Simulation summary

Na$_4$Zr$_4$In$_3$N$_2$ [P3m1, trigonal], (0001) slab by r2SCAN+rVV10 -> surface energy 0.39 J/m²
Te$_2$S$_3$O$_{13}$ [C2, monoclinic] by r2SCAN+rVV10 -> volume 14.4 Å³ per atom
CuInTiS$_3$ [Cmcm, orthorhombic], (010) slab, alternative termination by r2SCAN+rVV10 -> surface energy 0.37 J/m²
Sr$_6$ZnFe$_2$WO$_{14}$ [C2, monoclinic] by r2SCAN+U (remark: the crystal is unstable) -> energy to give off O2 -1.09 eV per molecule
CaNi$_4$B [P6/mmm, hexagonal] by DFT-PBEsol -> volume 12.0 Å³ per atom [expt.: volume = 12.68 Å³/atom (diffraction)]
ordered CuSe$_{0.5}$S$_{0.5}$ [I-42d, tetragonal], (001) slab by DFT-r2SCAN -> surface energy 0.51 J/m²
L12 Pt$_3$Al, (211) slab by DFT-r2SCAN -> work function 5.00 eV
Hf2InB3 [C2/m], no spin by DFT-r2SCAN -> density 10.75 g/cm³, cohesive energy 6.46 eV/atom, states at Fermi level 0.262 per eV per atom
AcNi$_2$Sb$_2$ [P4/nmm, tetragonal] by DFT-r2SCAN -> formation energy -0.71 eV per atom
TaIr2 [Cmmm] by DFT-r2SCAN -> root-mean-square Fermi velocity 4.35 10⁵ m/s, plasma frequency along a 2.66 eV, plasma frequency along b 4.47 eV, plasma frequency along c 3.79 eV
Mg3Sb2 [P-3m1] by r2SCANh -> formation energy -0.53 eV per atom [expt.: formation enthalpy = -313 kJ/mol (trigonal, 298 K)]
Cr$_3$B$_2$ [Cmmm, orthorhombic], (131) slab, spin polarisation off by DFT-r2SCAN -> surface energy 3.45 J/m²